DFT results

compound; space group; theory; atomic volume [Å^3/atom]; measured
B2 OsSi; -; DFT-r2SCAN; 12.7; OsSi (P213): volume 13.22 Å³/atom (diffraction)
orthorhombic CsHgNpTe3; Cmcm; r2SCAN+rVV10; 37.8; -
hexagonal Mg2Co12As7; P-6; DFT-r2SCAN; 12.8; Mg2Co12As7 (Pnma): volume 13.18 Å³/atom (diffraction)
rhombohedral Zr4C2S; R-3m; DFT-r2SCAN; 16.4; -
monoclinic Na2In2S3; C2/m; DFT-r2SCAN; 24.7; -
orthorhombic BaNiSi; Cmce; DFT-r2SCAN; 24.3; -
KSc(SeO4)2; C2/m; DFT-r2SCAN; 16.0; -
BaAg2OsCl8; P-1; r2SCAN+rVV10; 24.5; -
Fe2Pd6Ga; C2/m; DFT-r2SCAN; 14.4; -
KMgFe2Cl8; C2/m; r2SCAN+U+rVV10; 26.1; -
trigonal TiNb3Ge2C2; P3m1; DFT-r2SCAN; 14.1; -
tetragonal VNi15Ge4; P4/mmm; DFT-r2SCAN; 11.0; -
trigonal CsHgAl2I8; P-3; r2SCAN+rVV10; 42.0; -
hexagonal In2Te3; P61; r2SCAN+rVV10; 36.0; In2Te3 (F-43m): volume 35.18 Å³/atom (diffraction)
tetragonal Cs2OsF6; I4/mmm; DFT-r2SCAN; 20.6; -
triclinic Sr4Zr3TiO12; P-1; DFT-r2SCAN; 13.4; -
rhombohedral Cs2AgPu3O12; R-3m; DFT-r2SCAN; 18.1; -
tetragonal CaLa2Rh4Sb3; P-4m2; DFT-r2SCAN; 22.1; -
tetragonal Ti2IrPd; P4/mmm; DFT-r2SCAN; 15.2; -
CaYPd5P2; P4/mmm; DFT-r2SCAN; 16.7; -
monoclinic MgSc2HfN4; P2/m; DFT-r2SCAN; 11.2; -
tetragonal La5CuGa4; P4/mmm; DFT-r2SCAN; 26.3; -
tetragonal LaTiSi; P4/nmm; DFT-r2SCAN; 23.4; -
tetragonal La2RuIrP2O2; P-4m2; DFT-r2SCAN; 17.4; -